First-principles data

compound, symmetry, case, theory, remark, theoretical bandgap [eV], experiment
tetragonal PdZnF4, I-4, -, WC, -, 1.46, -
triclinic SnPbAuCl7, P1, -, HSE06 hybrid DFT, -, 2.10, -
NaCl-type calcium monotelluride, -, under an applied pressure of 1.5 GPa, GW (G₀W₀@HSE06), -, 3.07, CaTe (Fm-3m) at ambient pressure: optical gap = 4.1 eV
rhombohedral InBNAs, R3m, -, WC, -, 0.00, -
rhombohedral TeO3 (tellurium(VI) oxide), R-3c, biaxially strained by +1.6% in the (10-10) plane, HSE03, -, 2.44, "unstrained TeO3 (VF3-type rhombohedral (phase I, beta-TeO3), R-3c): band gap = 3.25 eV (powder)"
orthorhombic Sc2FeRuIn2, Amm2, -, N12-SX, "doubtful: the k-points may have missed a band edge, or a crossing of bands", 0.78, -
orthorhombic Zn3Se2Te, Imm2, -, DFT (PBEsol), -, 1.00, -
SrBe2P2, P-3m1, -, DSH, -, 1.35, -
tetragonal Sc5Co4Ni, P4/mmm, +2.4% uniaxial deformation along [100], HISS, -, 0.00, -
InGaAl2N4, R-3m, at 20 GPa, WC, -, 2.49, -
rhombohedral GaAl3BAs5, R3m, -, GW (G₀W₀@r2SCAN), -, 1.10, -
monoclinic Ca6S5Se, C2/m, -1% uniaxial deformation along [100], evGW0@r2SCAN, -, 4.38, -